DFT results

crystal; space group; system; method; remark; result; observed
LaLuAl2O6; Fm-3m; -; r²SCAN; -; energy of formation -3.6 eV per atom; -
cubic SnTe; -; -; WC; -; "longitudinal speed of sound in a polycrystal 3.715 km/s; transverse speed of sound in a polycrystal 2.195 km/s; elastic Debye temperature 230.2 K"; longitudinal speed of sound 3250 m/s (ultrasonic pulse echo), transverse speed of sound 1838 m/s, or 1.838 km/s, Debye temperature 175 K (cubic NaCl, calorimetric, three-dimensional Debye fit, 50 K to room temperature)
PtTaSi4; Amm2; -; r²SCAN; -; density of states within about 0.2 eV of the Fermi level 0.411 states/eV per atom; -
Co3Fe5B4; Cm; -2.4% biaxial strain in the (010) plane, other dimensions held; MACE-MPA-0 (machine-learned potential); -; "energy relative to the unstrained cell 19.46 meV/atom; mean in-plane stress, positive in tension -15.35 GPa"; -
ordered Ta0.25Nb0.75Co3; Pmm2; -; SevenNet-0 (machine-learned potential); -; lowest optical phonon at the zone centre (negative if imaginary) 54.75 cm⁻¹; -
ordered Si0.5Ge0.125Sn0.375; P2; -; PBEsol; -; energy of formation 0.1 eV per atom; -
Al3Hf3C5; P63/mmc; -; SevenNet-0 (machine-learned potential); -; energy of formation -0.6 eV per atom; -
TaBiSr2O6; Pmm2; at 2 GPa; PBEsol; -; "lattice constant a 3.953 Å; lattice constant b 7.709 Å; lattice constant c 5.290 Å; density 6.811 g/cm³; mean distance to the nearest neighbour 2.079 Å; shortest distance from O to its first shell of neighbours 1.857 Å"; -
Mg2SiGeO6; Cm; +3.38% shear strain between [010] and [100]; LDA; doubtful; hole mass (harmonic mean over directions) 4.828 m_e; -
cubic perovskite RuBaO3; -; on the lattice of BaFeO3; PBEsol; -; "mean distance to the nearest neighbour 2.105 Å; mean distance from the Ru site to its 6 nearest neighbours 1.944 Å"; -
NbTaO5; Pm; -1.5% biaxial strain in the (001) plane; MACE-MPA-0 (machine-learned potential); doubtful; "energy relative to the unstrained cell 8.532 meV/atom; mean in-plane stress, positive in tension -6.035 GPa"; -
HgCl; Pm-3m; -; r2SCAN+D3(BJ); -; volume 23 Å³ per atom; HgCl (I4/mmm): volume 27.35 Å³/atom (diffraction)
cubic Sn3Y; -; -; r²SCAN; -; "Poisson's ratio (Hill average) 0.371; longitudinal speed of sound in a polycrystal 3.483 km/s; transverse speed of sound in a polycrystal 1.579 km/s; elastic Debye temperature 179.1 K"; Debye temperature 210 K (calorimetric)
ordered Cs0.5K0.5SnCl3; P4/mmm; -; SevenNet-l3i5 (machine-learned potential); -; "shear modulus (Hill average) 8.14 GPa; Young's modulus (Hill average) 21.72 GPa; elastic constant C11 46.66 GPa; elastic constant C12 9.28 GPa; elastic constant C13 9.53 GPa; elastic constant C33 46.50 GPa"; -
KCsTe; F-43m; on the lattice of CsKSe; PBEsol; -; "lowest optical phonon at the zone centre (negative if imaginary) 99.45 cm⁻¹; mean electronic relative permittivity 3.854"; -
SnSc2BaO6; R32; -; rigid-ion Morse (force field); -; lowest optical phonon at the zone centre (negative if imaginary) -179.5 cm⁻¹; -
In4YN5; I4/mmm; on the lattice of YSc4N5; r²SCAN; -; "mean distance to the nearest neighbour 2.255 Å; mean distance from the In site to its 6 nearest neighbours 2.290 Å"; -
Ti3Hf2CN4; R3m; +0.75% shear strain between [0001] and [1-100]; PBE; -; "mean distance to the nearest neighbour 2.175 Å; shortest distance from C to its first shell of neighbours 2.162 Å; longest distance from C to its first shell of neighbours 2.235 Å"; -
InGaAlP3; Imm2; -; PBEsol; doubtful; mean electron mass 0.17 electron masses; -
cubic perovskite AlBiO3; Pm-3m; at 5 GPa; r2SCAN+SOC; doubtful; hole mass (harmonic mean over directions) 1.189 m_e; -
Sn2Co3Mn3; P4mm; -; SevenNet-l3i5 (machine-learned potential); not the ground state; "shear modulus (Hill average) 69.18 GPa; Young's modulus (Hill average) 126.4 GPa; elastic constant C11 120.1 GPa; elastic constant C12 -1.32 GPa; elastic constant C13 11.62 GPa; elastic constant C33 54.50 GPa"; -
ordered In0.5Ga0.25Al0.25As; Pmm2; -; PBEsol; -; longest distance from In to its first shell of neighbours 2.614 Å; -
VBiTe4; P2/m; -3.6% biaxial strain in the (001) plane; PBEsol; -; "lattice constant a 5.767 Å; lattice constant b 3.649 Å; lattice constant c 7.815 Å; density 7.822 g/cm³; mean distance to the nearest neighbour 2.730 Å; shortest distance from Te to its first shell of neighbours 2.650 Å"; -
monoclinic WO3; P21/c; -1.2% biaxial strain in the (100) plane; PBEsol; -; "lattice constant a 7.655 Å; lattice constant b 7.408 Å; lattice constant c 7.604 Å; density 7.143 g/cm³; mean distance to the nearest neighbour 1.813 Å; shortest distance from O to its first shell of neighbours 1.797 Å"; "WO3 (monoclinic, P21/c): a = 7.297, b = 7.528, c = 7.68 Å (powder, P21/n setting, XRD Rietveld refinement, on the paper's own axes); unstrained WO3 (monoclinic, P21/c): density 7.2 g/cm³"